Q: What does PBE+D3(BJ) give for S (space group Pbam) (-1% uniaxial strain along [001]) (remark: doubtful)?
A: The lattice constant a is 4.246 Å and the lattice constant b is 7.707 Å.

Task: estimate the DFT-PBEsol result for the Ru-Rh compound RuRh (space group R3̄m).
Answer: lattice constant a 2.662 Å, lattice constant c 13.11 Å, density 12.63 g/cm³, mean distance to the nearest neighbour 2.662 Å and shortest distance from Rh to another atom 2.662 Å

Q: What does PBE+U give for Rb3NiGe2O7 (space group C2/c)?
A: The lattice constant a is 9.457 Å, the lattice constant b is 17.00 Å, the lattice constant c is 7.694 Å and the β of the conventional cell is 127.0 °.

Q: What does DFT-PBE give for copper indium aluminum oxide (Cu₃In₂AlO₆) (space group C2/m)?
A: The lattice constant a is 15.04 Å, the lattice constant b is 3.178 Å, the lattice constant c is 6.815 Å, the density is 5.844 g/cm³, the mean distance to the nearest neighbour is 1.922 Å and the β of the conventional cell is 108.6 °.

Task: estimate the DFT (LDA) result for hafnium zirconium niobium oxide (Hf₂ZrNbO₈) (space group Pmm2) ((010)-plane biaxial strain: +2.4%).
Answer: lattice constant a 3.611 Å, lattice constant b 3.464 Å, lattice constant c 10.32 Å, density 8.610 g/cm³, mean distance to the nearest neighbour 2.035 Å and shortest distance from Hf to its first shell of neighbours 2.029 Å

Task: estimate the DFT-PBE result for titania-B (uniaxially strained by +2% along [010]).
Answer: lattice constant a 12.19 Å, lattice constant b 3.835 Å, lattice constant c 6.592 Å, density 3.596 g/cm³, mean distance to the nearest neighbour 1.874 Å and shortest distance from Ti to its first shell of neighbours 1.778 Å
Experimentally, TiO2 (C2/m) has a = 12.197, b = 3.754, c = 6.535 Å (on the paper's own axes). Experimentally, unstrained TiO2 (TiO2(B), monoclinic, C2/m) has a density of 3.73 g/cm³.

Q: What does PBE+D3(BJ) give for Mo4S2Se3Te3 (space group Pm) (+0.75% uniaxial strain along [100])?
A: The lattice constant a is 5.993 Å, the lattice constant b is 3.296 Å, the lattice constant c is 12.75 Å, the density is 7.048 g/cm³, the mean distance to the nearest neighbour is 2.557 Å and the shortest distance from Se to its first shell of neighbours is 2.514 Å.

Q: What does DFT-PBEsol give for HfTiMoN3 (space group P3m1) (-4.5% biaxial strain in the (11-20) plane)?
A: The lattice constant a is 3.017 Å, the lattice constant c is 7.177 Å, the density is 10.15 g/cm³, the mean distance to the nearest neighbour is 2.054 Å, the shortest distance from Hf to its first shell of neighbours is 2.106 Å and the longest distance from Hf to its first shell of neighbours is 2.247 Å.

Task: estimate the DFT-PBEsol result for the Ti-Co-Ta compound TiCo₂Ta (space group P4/mmm).
Answer: lattice constant a 4.248 Å, lattice constant c 2.958 Å, density 10.78 g/cm³, mean distance to the nearest neighbour 2.588 Å, shortest distance from Co to its first shell of neighbours 2.588 Å and longest distance from Co to its first shell of neighbours 2.588 Å

Task: estimate the PBE+U result for iron nickel fluoride (Fe₂NiF₆) (space group P4₂/mnm).
Answer: lattice constant a 4.774 Å and lattice constant c 9.731 Å

Q: What does DFT-PBE give for zirconium iron boride (Zr₃Fe₃B) (space group Fd3̄m)?
A: The lattice constant a is 12.11 Å.

Q: What does DFT-PBE give for cadmium manganese selenide (CdMnSe₂) (space group R3̄m)?
A: The lattice constant a is 3.941 Å, the lattice constant c is 19.47 Å, the density is 6.188 g/cm³ and the mean distance to the nearest neighbour is 2.761 Å.

Task: estimate the DFT-PBE result for Zn2HfSnO6 (space group R3) (-0.5% uniaxial strain along [0001]).
Answer: lattice constant a 5.344 Å, lattice constant c 14.30 Å, density 7.379 g/cm³, mean distance to the nearest neighbour 2.017 Å, shortest distance from Zn to its first shell of neighbours 1.993 Å and longest distance from Zn to its first shell of neighbours 2.016 Å

Task: estimate the DFT (LDA) result for SiGe (space group P3m1) (uniaxially strained by -1% along [11̄00]).
Answer: lattice constant a 3.849 Å, lattice constant c 19.23 Å, density 4.040 g/cm³, mean distance to the nearest neighbour 2.364 Å, shortest distance from Ge to its first shell of neighbours 2.365 Å and longest distance from Ge to its first shell of neighbours 2.442 Å

Task: estimate the rev-vdW-DF2 result for Mo₂SeTe₃ (space group P3m1) (uniaxially strained by +0.5% along [112̄0]).
Answer: lattice constant a 3.477 Å, lattice constant c 13.78 Å, density 7.500 g/cm³, mean distance to the nearest neighbour 2.671 Å, shortest distance from Se to its first shell of neighbours 2.568 Å and longest distance from Se to its first shell of neighbours 2.572 Å

Q: What does DFT-PBEsol give for zirconium platinum nickel silicide (ZrPtNi₂Si₄) (space group Pm) (pressurized to 4 GPa)?
A: The lattice constant a is 4.781 Å, the lattice constant b is 3.596 Å, the lattice constant c is 6.333 Å, the density is 7.907 g/cm³, the mean distance to the nearest neighbour is 2.353 Å and the shortest distance from Ni to its first shell of neighbours is 2.245 Å.

Task: estimate the DFT-PBE result for hafnium niobium titanium oxide (HfNbTi₂O₈) (space group Pm).
Answer: lattice constant a 4.751 Å, lattice constant b 3.068 Å, lattice constant c 9.513 Å, density 5.929 g/cm³, mean distance to the nearest neighbour 1.999 Å and β of the conventional cell 90.53 °

Task: estimate the rev-vdW-DF2 result for WMo3Te8 (space group Pmm2) (+0.8% biaxial strain in the (010) plane).
Answer: lattice constant a 3.563 Å, lattice constant b 14.01 Å, lattice constant c 6.173 Å, density 8.041 g/cm³, mean distance to the nearest neighbour 2.737 Å and shortest distance from Te to its first shell of neighbours 2.737 Å

Task: estimate the DFT-PBEsol result for copper manganese antimonide (CuMnSb) (space group I4̄m2).
Answer: lattice constant a 4.240 Å, lattice constant c 5.950 Å, density 7.460 g/cm³ and mean distance to the nearest neighbour 2.590 Å

Task: estimate the DFT-PBE result for vanadium tantalum carbide (VTaC₂) (space group P6̄m2).
Answer: lattice constant a 3.612 Å, lattice constant c 4.272 Å, density 8.806 g/cm³ and mean distance to the nearest neighbour 2.085 Å

Q: What does DFT (LDA) give for Si2N2O (space group Cmc21) (+2.4% uniaxial strain along [100])?
A: The lattice constant a is 9.100 Å, the lattice constant b is 5.451 Å, the lattice constant c is 4.829 Å, the density is 2.778 g/cm³, the mean distance to the nearest neighbour is 1.670 Å and the shortest distance from Si to its first shell of neighbours is 1.637 Å.
Experiment gives Si2N2O (Cmc21) a = 8.843, b = 5.473, c = 4.835 Å (diffraction, on the paper's own axes). Experiment gives unstrained Si2N2O (orthorhombic, Cmc21) a density of 2.81 g/cm³ (theoretical density).

Q: What does DFT-PBE give for a 2D slab of TiSeTe?
A: The lattice constant a is 3.642 Å, the mean distance to the nearest neighbour is 2.629 Å, the height between the outermost atoms is 3.283 Å, the shortest distance from Ti to its first shell of neighbours is 2.541 Å and the longest distance from Ti to its first shell of neighbours is 2.805 Å.

Q: What does DFT-PBEsol give for paraelectric LiNbO3 (space group R-3c) (-1.5% biaxial strain in the (0001) plane)?
A: The lattice constant a is 5.102 Å, the lattice constant c is 13.80 Å, the density is 4.736 g/cm³, the mean distance to the nearest neighbour is 1.928 Å, the shortest distance from Li to its first shell of neighbours is 1.916 Å and the longest distance from Li to its first shell of neighbours is 1.916 Å.
When unstrained LiNbO3 (R-3c) is measured, a = 5.138, c = 13.499 Å (diffraction). When unstrained LiNbO3 (point group 3m, R3c) is measured, the density is 4.7 g/cm³ (single crystal).

Q: What does PBE+U give for VReO₃F₂ (space group Cmcm)?
A: The lattice constant a is 3.613 Å, the lattice constant b is 10.29 Å and the lattice constant c is 10.12 Å.

Q: What does DFT (r2SCAN) give for V3GeN (space group Cmcm)?
A: The lattice constant a is 3.025 Å, the lattice constant b is 10.04 Å, the lattice constant c is 7.725 Å, the density is 6.782 g/cm³, the mean distance to the nearest neighbour is 2.099 Å and the shortest distance from Ge to its first shell of neighbours is 2.552 Å.

Task: estimate the DFT-PBEsol result for TaNbAsP (space group Cm) (-1.5% uniaxial strain along [010]).
Answer: lattice constant a 11.98 Å, lattice constant b 3.313 Å, lattice constant c 10.22 Å, density 9.720 g/cm³, mean distance to the nearest neighbour 2.530 Å and shortest distance from Ta to its first shell of neighbours 2.504 Å

Task: estimate the DFT-PBEsol result for Ga₃P₂N (space group Cmc2₁) (uniaxially strained by +1.6% along [001]).
Answer: lattice constant a 10.83 Å, lattice constant b 6.217 Å, lattice constant c 6.000 Å, density 4.687 g/cm³, mean distance to the nearest neighbour 2.100 Å and shortest distance from Ga to its first shell of neighbours 1.969 Å

Task: estimate the DFT (LDA) result for tantalum niobium oxide (Ta₃NbO₁₀) (space group Pm) ((001)-plane biaxial strain: +1.6%).
Answer: lattice constant a 3.912 Å, lattice constant b 3.868 Å, lattice constant c 12.74 Å, density 6.855 g/cm³, mean distance to the nearest neighbour 1.888 Å and shortest distance from Nb to its first shell of neighbours 1.790 Å

Task: estimate the DFT-PBEsol result for hexagonal zinc(II) sulfide.
Answer: lattice constant a 3.784 Å, lattice constant c 6.211 Å, density 4.203 g/cm³ and mean distance to the nearest neighbour 2.320 Å
In the lab, it shows a = 3.82, c = 6.25 Å (wurtzite) and a density of 4.09 g/cm³ (wurtzite 2H, X-ray density).

Q: What does DFT-PBEsol give for the Au-Cu-Sn compound Au₃CuSn₄ (space group P3̄m1) (uniaxially strained by +0.8% along [11̄00])?
A: The lattice constant a is 4.299 Å, the lattice constant c is 10.81 Å, the density is 10.91 g/cm³, the mean distance to the nearest neighbour is 2.719 Å, the shortest distance from Cu to its first shell of neighbours is 2.586 Å and the longest distance from Cu to its first shell of neighbours is 2.753 Å.

Q: What does rev-vdW-DF2 give for Ge2Ga2Se5 (space group P-3m1) (at 6 GPa)?
A: The lattice constant a is 3.749 Å, the lattice constant c is 14.88 Å, the density is 6.230 g/cm³, the mean distance to the nearest neighbour is 2.601 Å, the shortest distance from Ga to its first shell of neighbours is 2.485 Å and the longest distance from Ga to its first shell of neighbours is 2.767 Å.

Task: estimate the DFT-PBE result for WC-type tantalum mononitride.
Answer: lattice constant a 2.952 Å, lattice constant c 2.900 Å, density 14.79 g/cm³ and mean distance to the nearest neighbour 2.238 Å
When it is measured, a = 2.94, c = 2.89 Å (single crystal, single-crystal XRD). When TaN (phase not stated) is measured, the density is 13.8 g/cm³.